Calculated properties

intermetallic Ti₂Cu(110) surface (#139) / r2SCAN / workfunction: 4.01 eV
Bi₃TeS₂ (#164) / r²SCAN+D4 / ρ_calc: 7.52 g/cm³ / formation energy with respect to competing phases: 25 meV/atom / density of states at the Fermi level: 0.07 per eV per atom
tetradymite (Bi₂Te₂S) (#166), temperature: 300 / HSE06+D3 (remark: k-mesh untested) / maximum directional lattice thermal conductivity κ_lat at room temperature (BTE with HSE06 force constants): 3.15 W/m-K / κL,avg (300 K, isotopically pure, BTE, HSE06): 2.61 W/m-K / κL along a at room temperature (HSE06, BTE): 3.15 W/m-K / κL along b at room temperature (BTE, HSE06): 3.15 W/m-K / lattice thermal conductivity along the c axis at room temperature (BTE, HSE06): 1.47 W/m-K
Zr₃Hf₂Ge₂Sb₂ (#63) / r²SCAN+rVV10 / increase in Raman shift of the highest-energy Raman-allowed mode under a linear compression of 1%: 11.6 1/cm
Li₂HfN₂ (lithium hafnium nitride) (#164) / HSE06 / V/N: 9.8 Å³/atom
alpha-bismuth ferrite, temperature: 300 / HSE06 (remark: without scattering by spins) / maximum directional lattice thermal conductivity κ_lat at room temperature (BTE with HSE06 force constants): 3.54 W/m-K / κL,avg (300 K, isotopically pure, BTE, HSE06): 3.40 W/m-K / κL along a at room temperature (HSE06, BTE): 3.54 W/m-K / κL along b at room temperature (BTE, HSE06): 3.54 W/m-K / lattice thermal conductivity along the c axis at room temperature (BTE, HSE06): 3.13 W/m-K; vs measured: thermal conductivity 2.17 W/(m K) (295 K, optothermal Raman thermometry)
Pb2Pr4Cl3 (P-3m1) / rev-vdW-DF2 / formation enthalpy: -1.36 eV/atom
KSbB₂O₆ (#9) / HSE06 / calculated smallest valence-to-conduction band separation at the same k-point: 5.24 eV
Ag2S3 (Fdd2) / r2SCAN / V/N: 23.6 Å³/atom
Ba2Rh3Sn (R-3m) / r²SCAN+rVV10 / ρ_calc: 8.96 g/cm³ / formation energy with respect to competing phases: -17 meV/atom / cohesive energy: 4.67 eV/atom / density of states at the Fermi level: 0.50 per eV per atom
ScZr₂Sb (scandium zirconium antimonide) (#82) / r2SCAN / B0: 93 GPa
ScTaRu2 (Fm-3m) / r2SCAN / V/N: 15.8 Å³/atom
SbSiTe₃ (#148) / r²SCAN+rVV10 / r2SCAN Boltzmann-transport lattice thermal conductivity κl along the best-conducting direction at room temperature: 2.64 W/m-K
intermetallic YCu₃ (#63) / Meep, on r²SCAN / wire-grid extinction ratio (ER) at λ = 365 nm: 23.2 dB / wire-grid polarizer transmittance at 365 nm: 65 %
CsLaCdTe₃ (cesium lanthanum cadmium telluride) (#63) / r²SCAN+rVV10 / r2SCAN Boltzmann-transport lattice thermal conductivity κl along the best-conducting direction at room temperature: 1.35 W/m-K
Cs₂HgAlBr₆ (cesium mercury aluminum bromide) (#225), (211) facet / r²SCAN+rVV10 / specific surface energy: 0.15 J m-2